compound & symmetry & theory & cell volume per atom [Å^3/atom] & experiment \\
\hline
FeNi$_{2}$Bi & I4/mmm & r2SCAN+rVV10 & 16.1 & - \\
CaNi3Se4 & R-3m & DFT-r2SCAN & 19.9 & - \\
antiperovskite Li3OBr & Pm-3m & DFT-r2SCAN & 12.3 & volume 13.35 Å³/atom (diffraction) \\
AuInMoS$_{4}$ & P2 & r2SCAN+rVV10 & 22.8 & - \\